{"formula": "Gd₂Ba₃P₄S₁₆", "sg": "Pbcn, orthorhombic", "xc": "hybrid DFT (HSE06)", "a [Å]": 19.363, "b-axis lattice constant [Å]": 10.390, "length of lattice vector c [Å]": 12.882, "lab value": "a = 19.127, b = 10.28, c = 12.648 Å (293 K, diffraction, on the paper's own axes)"}
{"formula": "rock salt rubidium iodide", "xc": "optB86b-vdW", "remark": "without LO-TO splitting", "highest phonon wavenumber at q = 0 (without LO–TO splitting) [cm-1]": 80, "lab value": "RbI (Fm-3m): highest zone-centre phonon = 76 cm⁻¹ (film, far-infrared transmission)"}
{"formula": "CuHg(SeO3)2", "sg": "P21/c", "xc": "revTPSS", "ΔH_f [eV atom⁻¹]": -0.62}
{"formula": "GaBa₂Se₄", "sg": "P2₁/c, monoclinic", "xc": "DFT (r2SCAN)", "atomic volume [A^3/atom]": 31.1}
{"formula": "AgZr₂", "sg": "I4/mmm, tetragonal", "xc": "vdW-DF2", "ΔH_f [eV atom⁻¹]": -0.11}
{"formula": "NbCuK₂S₄", "sg": "Fddd, orthorhombic", "xc": "HSE06+D3", "a [Å]": 5.507, "b-axis lattice constant [Å]": 12.704, "length of lattice vector c [Å]": 22.331, "lab value": "a = 5.585, b = 13.132, c = 23.126 Å (diffraction, on the paper's own axes)"}
{"formula": "NaCl-type potassium iodide", "xc": "PBE+D3", "ΔH_f [eV atom⁻¹]": -1.52, "lab value": "formation enthalpy = -327.9 kJ/mol (298 K)"}
{"formula": "rock salt yttrium monosulfide", "sg": "Fm-3m, cubic", "xc": "LAK", "elastic modulus C33 [GPa]": 228, "elastic modulus C44 [GPa]": 25.0, "elastic modulus C66 [GPa]": 25.0, "lab value": "C44 = 30 GPa"}